DFT results

Y3PSbAs in C2/m by GGA-PBEsol => volume 24.7 Å³/atom
ordered Mg0.4Cd0.6S0.2Te0.8 in Imm2 by GGA-PBEsol (remark: doubtful: it relaxed to a cell whose proportions differ from the given one's by over 8%) => volume 31.5 Å³/atom
Cs2SnBr4I2 in I4/mmm by HSE => volume 41.6 Å³/atom
B2 YRh in Pm-3m by r²SCAN => volume 20.0 Å³/atom; vs lab value: volume = 19.77 Å³/atom (diffraction)
Cd2Si in Fm-3m by GGA-PBEsol => volume 21.5 Å³/atom
PrAgSb2 in P4/nmm by r²SCAN => volume 26.0 Å³/atom
ordered In0.2Ga0.8As0.2Sb0.8 in Cm by GGA-PBEsol => volume 28.4 Å³/atom
ordered Ca3Sn0.5Si0.5O in I4/mmm by r²SCAN => volume 21.7 Å³/atom